{"compound": "δ-gallium(II) selenide", "system": "[11-20] axis strained uniaxially by +0.5%", "method": "DFT-LDA", "calculated E_g^dir [eV]": 0.686, "measured": "GaSe (P63mc): band gap 3.5 eV (film, 1 layer, 77 K, scanning tunnelling spectroscopy)"}
{"compound": "potassium scandium niobium oxide (KScNb2O6)", "space_group": "Amm2", "method": "HSE", "calculated band gap [eV]": 0.0}
{"compound": "NbNiAl2 intermetallic", "space_group": "I-4m2", "method": "GGA-PBEsol", "formation enthalpy [eV/atom]": -0.3}
{"compound": "ordered Hf0.5Zr0.5O2", "space_group": "P-4m2", "system": "biaxially strained by +1.6% in the (001) plane, cell otherwise fixed", "method": "HSE06@PBE", "calculated band gap [eV]": 6.0}
{"compound": "AlSi2NbO8", "space_group": "I-4m2", "method": "MACE-MPA-0 (machine-learned potential)", "remark": "without LO-TO splitting", "highest-frequency Γ mode without LO–TO splitting [cm^-1]": 1010}
{"compound": "magnesium manganese oxide (MgMn4O8)", "space_group": "F-43m", "method": "GGA-PBE", "magnetic moment per atom [Bohr magnetons per atom]": 0.8}
{"compound": "NbZr3Si2Ge2", "space_group": "Pm", "method": "optB88-vdW", "density of states within about 0.2 eV of the Fermi energy [states/eV per atom]": 0.446}
{"compound": "Pb3NSb", "space_group": "Pm-3m", "method": "r²SCAN", "frequency of the lowest Γ-point optical mode (negative values denote imaginary frequencies) [cm^-1]": -248.3}
{"compound": "ScZnInO4", "space_group": "R3m", "method": "MACE-MPA-0 (machine-learned potential)", "remark": "without LO-TO splitting", "highest-frequency Γ mode without LO–TO splitting [cm^-1]": 561}
{"compound": "MgCdSn2O6", "space_group": "R3", "system": "+1% biaxial strain in the (0001) plane", "method": "GGA-PBE", "lattice strain Δd/d_0 of the (0001) planes [%]": -0.811}
{"compound": "Cd7SSe2Te4", "space_group": "Cm", "system": "+0.8% biaxial strain in the (001) plane", "method": "SevenNet-0 (machine-learned potential)", "strain-induced change in total energy [meV atom⁻¹]": 0.406, "average in-plane normal stress (+ tensile, − compressive) [GPa]": 0.247}
{"compound": "Na3AgS2", "space_group": "Ibam", "method": "RPBE", "volume per atom [Å³/atom]": 25, "measured": "volume 23.06 Å³/atom (diffraction)"}
{"compound": "Hf2Ti3CN4", "space_group": "R3m", "system": "+1.5% [0001]/[1-100] shear strain", "method": "revTPSS", "density of states within about 0.2 eV of the Fermi energy [states/eV per atom]": 0.346}
{"compound": "hafnium tin oxide (HfSnO4)", "space_group": "Cmmm", "system": "ε = +2.4% along [100], all other strain components zero", "method": "GGA-PBEsol", "remark": "without LO-TO splitting", "highest-frequency Γ mode without LO–TO splitting [cm^-1]": 738}
{"compound": "indium tantalum carbide (InTaC2)", "space_group": "P6_3mc", "method": "PET-OMat-S+D3(BJ) (machine-learned potential)", "K_0 [GPa]": 150}
{"compound": "strontium iron tantalum oxide (Sr2FeTaO6)", "space_group": "P4/mmm", "system": "[100] axis strained uniaxially by -0.8%", "method": "SevenNet-0 (machine-learned potential)", "volume per atom [Å³/atom]": 13, "measured": "unstrained Sr2FeTaO6 (P21/c): volume 12.57 Å³/atom (diffraction)"}